formula & space group & system & theory & remark & calculated bandgap energy [eV] & expt. \\
\hline
Ba$_3$ZrHf$_2$O$_9$ & P4/mmm & +1.5% uniaxial strain along [001] & HSE06@PBE & - & 5.22 & - \\
ordered In$_{0.5}$Al$_{0.5}$P & P$\bar{4}$m2 & +1.6% biaxial strain in the (001) plane & DFT-r2SCAN & - & 2.04 & In0.5Al0.5P (zincblende random alloy, F-43m): smallest direct gap = 2.6 eV (film, low-temperature optical absorption) \\
ordered Pb$_4$CdS$_{2.5}$Te$_{2.5}$ & Cm & +2% uniaxial strain along [100] & DFT-PBE & - & 0.90 & - \\
Pb2SeSO6 & Pm & - & r2SCANh & - & 4.13 & - \\
Ga8Se7S & Cm & +0.75% shear strain between [100] and [010] & PBE+D3(BJ) & - & 0.85 & - \\
In2GaAlO6 & R3 & +3% uniaxial strain along [11-20] & PBE+D3(BJ) & - & 2.07 & - \\
ordered InSb$_{0.25}$As$_{0.75}$ & P$\bar{4}$3m & - & WC & - & 0.00 & - \\
LaYGa$_2$O$_6$ & P4/mmm & - & GW (G0W0@PBE) & - & 4.34 & - \\
InS & P$\bar{6}$m2 & - & SCAN & - & 1.14 & InS (orthorhombic, Pnnm): band gap = 2.11 eV (single crystal, 10 K, optical absorption) \\
ordered In$_{0.375}$Ga$_{0.625}$Te$_{0.375}$Se$_{0.625}$ & P3m1 & +3% biaxial strain in the (0001) plane & HSEsol & doubtful: the step to a band edge, which was taken from another method's bands, may not hold here & 0.00 & - \\
ScGaAlN$_3$ & P3m1 & +5.4% shear strain between [1-100] and [11-20] & DFT-PBE & - & 1.11 & - \\
orthorhombic GeS & Pnma & -2% uniaxial strain along [001] & GW (G0W0@PBE) & doubtful: the k-points may have missed a band edge, or a crossing of bands & 1.27 & unstrained GeS (Pnma): band gap = 1.7 eV (approximate value) \\
Ge$_2$PbC$_3$ & - & free-standing 2D crystal, +2.4% biaxial strain in its plane & DFT-PBEsol & - & 0.00 & - \\
SnPtS2Se2 & P2/m & - & DFT-HSE06 & - & 0.82 & - \\
Li2O & Fm-3m & - & GW (G0W0@PBEsol) & - & 7.29 & optical gap = 6.6 eV (optical absorption) \\
ordered InGa$_{0.5}$Al$_{0.5}$S$_3$ & R3 & at 4 GPa & DFT-PBE & - & 1.03 & - \\